First-principles data

## O₆RuSnSr₂ in I4/m, No. 87, +1.6% [001] uniaxial strain, lateral dimensions fixed
DFT (PBEsol) results
density of states within about 0.2 eV of the Fermi level: 0.508 states/eV per atom
spin polarisation near the Fermi level: -99.56 %
largest spin moment on one atom: 1.381 μB
energy relative to the unstrained cell: 2.738 meV/atom
uniaxial stress, positive in tension: 4.532 GPa

## ordered Ta$_{0.5}$Nb$_{0.5}$N in P$\bar{6}$m2, under biaxial strain of -1.5% in the (0001) plane
rev-vdW-DF2 results
density of states within about 0.2 eV of the Fermi level: 0.174 states/eV per atom
mean Fermi velocity: 4.317 10⁵ m/s

## RbCeOSe in Pmm2, under biaxial strain of +2.4% in the (001) plane
DFT (PBEsol) results
density of states within about 0.2 eV of the Fermi level: 1.561 states/eV per atom
mean Fermi velocity: 0.421 10⁵ m/s
spin polarisation near the Fermi level: 97.50 %
largest spin moment on one atom: 0.755 μB
energy relative to the unstrained cell: 5.431 meV/atom
mean in-plane stress, positive in tension: 1.164 GPa

## Ag$_{2}$Cu$_{2}$PF in P4mm
DFT-LDA results
density of states within about 0.2 eV of the Fermi level: 0.129 states/eV per atom

## TaW2Si6 in C2/m
LDA (VWN) results
density of states within about 0.2 eV of the Fermi level: 0.243 states/eV per atom

## GeSiCSn in P3m1
DFT-LDA results
density of states within about 0.2 eV of the Fermi level: 0.065 states/eV per atom

## Sr$_{2}$RhO$_{4}$ in I4/mmm
DFT (PBE) results
density of states within about 0.2 eV of the Fermi level: 0.556 states/eV per atom
spin polarisation near the Fermi level: -27.18 %
largest spin moment on one atom: 0.466 μB

## Ir$_{2}$Si in P6$_{3}$/mmc, at 20 GPa
DFT (PBEsol) results
density of states within about 0.2 eV of the Fermi level: 0.446 states/eV per atom

## ordered CdSe$_{0.2}$Te$_{0.8}$ in I4/mmm, +1% strain applied along the [110] axis
DFT-LDA results
density of states within about 0.2 eV of the Fermi level: 0.446 states/eV per atom

## Li$_{2}$CdGe in Fm$\bar{3}$m
DFT (PBE) results
density of states within about 0.2 eV of the Fermi level: 0.331 states/eV per atom
mean Fermi velocity: 8.812 10⁵ m/s

## Ag$_{2}$Li$_{2}$PF in P4mm, at 10 GPa
r2SCAN meta-GGA results
density of states within about 0.2 eV of the Fermi level: 0.248 states/eV per atom

## HfWFe$_{2}$ in P4/mmm
WC results
density of states within about 0.2 eV of the Fermi level: 0.779 states/eV per atom
mean Fermi velocity: 3.135 10⁵ m/s
spin polarisation near the Fermi level: 61.98 %
largest spin moment on one atom: 1.141 μB

## Li$_{2}$CuP in Fm$\bar{3}$m
r2SCAN meta-GGA results
density of states within about 0.2 eV of the Fermi level: 0.257 states/eV per atom
mean Fermi velocity: 5.068 10⁵ m/s

## Ti$_{3}$WC$_{4}$ in Pm$\bar{3}$m
revPBE results
density of states within about 0.2 eV of the Fermi level: 0.321 states/eV per atom

## MgMnGe in P4/nmm, -0.75% strain applied along the [001] axis
WC results
density of states within about 0.2 eV of the Fermi level: 0.572 states/eV per atom
spin polarisation near the Fermi level: -23.97 %
largest spin moment on one atom: 2.085 μB
experiment: unstrained MgMnGe (P4/nmm): ordered moment 3.3 μB (powder, for Mn, 2 K, neutron diffraction)

## Au$_{2}$In$_{2}$Bi in P3m1
revPBE results
density of states within about 0.2 eV of the Fermi level: 0.419 states/eV per atom

## FeCoNi in P3m1, +1.2% shear strain between [0001] and [1-100]
DFT (PBEsol) results
density of states within about 0.2 eV of the Fermi level: 1.234 states/eV per atom
mean Fermi velocity: 2.435 10⁵ m/s
spin polarisation near the Fermi level: -70.11 %
largest spin moment on one atom: 2.503 μB

## MgAl2NbO6 in R32
SCAN results
density of states within about 0.2 eV of the Fermi level: 0.449 states/eV per atom

## Ga3PBi2 in Imm2
r2SCAN meta-GGA results
density of states within about 0.2 eV of the Fermi level: 0.034 states/eV per atom

## half-Heusler LuPtBi
DFT (PBEsol) results
density of states within about 0.2 eV of the Fermi level: 0.065 states/eV per atom

## VWSe$_{2}$S$_{2}$ in P3m1
r2SCAN meta-GGA results
density of states within about 0.2 eV of the Fermi level: 0.576 states/eV per atom

## Pt2PdNiGe4 in Pm, -4.5% uniaxial strain along [001]
WC results
density of states within about 0.2 eV of the Fermi level: 0.259 states/eV per atom

## Ba$_{2}$FeNbO$_{6}$ in P4/mmm, under biaxial strain of -1.5% in the (001) plane
DFT (PBEsol) results
remark: not the ground state
density of states within about 0.2 eV of the Fermi level: 0.239 states/eV per atom
spin polarisation near the Fermi level: -47.18 %
largest spin moment on one atom: 3.191 μB
energy relative to the unstrained cell: 5.783 meV/atom
mean in-plane stress, positive in tension: -4.785 GPa

## rock-salt HfC in Fm-3m, +3% biaxial strain in the (110) plane, other dimensions held
DFT (PBE) results
density of states within about 0.2 eV of the Fermi level: 0.144 states/eV per atom
energy relative to the unstrained cell: 37.73 meV/atom
mean in-plane stress, positive in tension: 15.61 GPa